First-principles data

At the GGA-PBEsol level, ZrCo3B2 in P6/mmm (uniaxial strain ∥ [11-20]: -1%) shows a cell parameter along the c axis of 3.022 Å, a theoretical density of 8.023 g/cm3, a mean distance to the closest neighbouring atom of 2.165 Å, a shortest B nearest-neighbour distance of 2.045 Å, a first-shell B bond distance (max.) of 2.051 Å and an average transverse strain of 0.315 %. Experimentally, unstrained ZrCo3B2 (P6/mmm) has a = 4.863, c = 3.043 Å (diffraction).
According to GGA-PBE, MgCdSe2 in R3m ((10-10) in-plane biaxial strain of -0.5%) has a cell parameter along the c axis of 20.96 Å, a theoretical density of 4.343 g/cm3, a mean distance to the closest neighbouring atom of 2.614 Å, a shortest Se nearest-neighbour distance of 2.591 Å, a first-shell Se bond distance (max.) of 2.673 Å and a strain along the (10-10) plane normal of 0.499 %.
According to GGA-PBE, ZrSiO4 in I41/amd (+3% biaxial strain in the (100) plane) has a cell parameter along the c axis of 6.206 Å, a theoretical density of 4.339 g/cm3, a mean distance to the closest neighbouring atom of 1.736 Å, a shortest Si nearest-neighbour distance of 1.656 Å, a first-shell Si bond distance (max.) of 1.662 Å and a strain along the (100) plane normal of -1.584 %. In the lab, unstrained ZrSiO4 (zircon, I41/amd) shows a = 6.607, c = 6.009 Å (natural, slightly radiation-damaged, R200 size fraction, X-ray powder diffraction) and a density of 4.7 g/cm³ (mineral).
According to GGA-PBEsol, L10 AuCu has a cell parameter along the c axis of 3.565 Å, a theoretical density of 15.22 g/cm3 and a mean distance to the closest neighbouring atom of 2.677 Å. When AuCu (P4/mmm) is measured, a = 2.8, c = 3.67 Å (diffraction). When AuCu (tetra-auricupride, P4/mmm) is measured, the density is 15.03 g/cm³.
At the GGA-PBEsol level, Pr2CuO4 in I4/mmm (-1% uniaxial strain along [100]) shows a cell parameter along the c axis of 11.73 Å, a theoretical density of 7.613 g/cm3, a mean distance to the closest neighbouring atom of 2.151 Å, a shortest Pr nearest-neighbour distance of 2.304 Å, a first-shell Pr bond distance (max.) of 2.599 Å and an average transverse strain of 0.376 %. When unstrained Pr2CuO4 (I4/mmm) is measured, a = 3.962, c = 12.236 Å (293 K, neutron powder diffraction).
At the PBE+D3(BJ) level, LiOH in P4/nmm (uniaxial strain ∥ [100]: +0.75%) shows a cell parameter along the c axis of 4.049 Å, a theoretical density of 1.587 g/cm3, a mean distance to the closest neighbouring atom of 1.295 Å, a shortest H nearest-neighbour distance of 0.970 Å, a first-shell H bond distance (max.) of 0.970 Å and an average transverse strain of -0.228 %. In the lab, unstrained LiOH (P4/nmm) shows a density of 1.5 g/cm³ (298 K). In the lab, unstrained LiOH (tetragonal, P4/nmm) shows a = 3.56, c = 4.34 Å.
At the GGA-PBE level, In3ScAl2N6 in P31m (uniaxial strain ∥ [11-20]: -1.6%) shows a cell parameter along the c axis of 5.510 Å, a theoretical density of 5.300 g/cm3, a mean distance to the closest neighbouring atom of 1.996 Å, a shortest N nearest-neighbour distance of 1.890 Å, a first-shell N bond distance (max.) of 2.201 Å and an average transverse strain of 0.487 %.
At the GGA-PBEsol level, ZnP4 in P4_12_12 (uniaxial strain ∥ [100]: +1.2%) shows a cell parameter along the c axis of 14.36 Å, a theoretical density of 3.525 g/cm3, a mean distance to the closest neighbouring atom of 2.246 Å, a shortest Zn nearest-neighbour distance of 2.499 Å, a first-shell Zn bond distance (max.) of 2.740 Å and an average transverse strain of -0.333 %. Measurements on unstrained ZnP4 (P41212) find a = 5.015, c = 14.54 Å.
According to GGA-PBE, La2NiLiSb4 in P-4m2 ((100) in-plane biaxial strain of -2%) has a cell parameter along the c axis of 9.916 Å, a theoretical density of 7.037 g/cm3, a mean distance to the closest neighbouring atom of 2.890 Å, a shortest Ni nearest-neighbour distance of 2.594 Å, a first-shell Ni bond distance (max.) of 2.630 Å and a strain along the (100) plane normal of 1.416 %.
At the GGA-PBE level, β-Si3N4 in P63/m (+3.6% uniaxial strain along [1-100]) shows a cell parameter along the c axis of 2.916 Å, a theoretical density of 3.076 g/cm3, a mean distance to the closest neighbouring atom of 1.753 Å, a shortest N nearest-neighbour distance of 1.749 Å, a first-shell N bond distance (max.) of 1.776 Å and an average transverse strain of -0.929 %. In the lab, unstrained Si3N4 (β (hP14), P63/m) shows a = 7.608, c = 2.911 Å. In the lab, unstrained Si3N4 (β, P63/m) shows a density of 3.2 g/cm³ (whisker).
According to GGA-PBEsol, ilmenite CdSnO3 (external pressure of 3 GPa) (remark: doubtful) has a cell parameter along the c axis of 14.75 Å. When CdSnO3 (R-3) at ambient pressure is measured, a = 5.453, c = 14.96 Å.
At the GGA-PBE level, CaTiO3 in P4mm (remark: doubtful) shows a cell parameter along the c axis of 4.481 Å.
At the GGA-PBEsol level, Al2NP in P3m1 ((10-10) in-plane biaxial strain of +2.4%) shows a cell parameter along the c axis of 5.916 Å, a theoretical density of 2.668 g/cm3, a mean distance to the closest neighbouring atom of 2.036 Å, a shortest N nearest-neighbour distance of 1.922 Å, a first-shell N bond distance (max.) of 2.086 Å and a strain along the (10-10) plane normal of -1.723 %.
At the GGA-PBEsol level, InSc3O6 in Cm (remark: doubtful) shows a cell parameter along the c axis of 6.762 Å and a cell angle beta (conventional cell) of 106.8 degrees.
According to GGA-PBE, Au5Sb in R32 (remark: doubtful) has a cell parameter along the c axis of 14.02 Å.
At the GGA-PBEsol level, Au2Cu2BiSb in I4mm (remark: doubtful) shows a cell parameter along the c axis of 12.99 Å.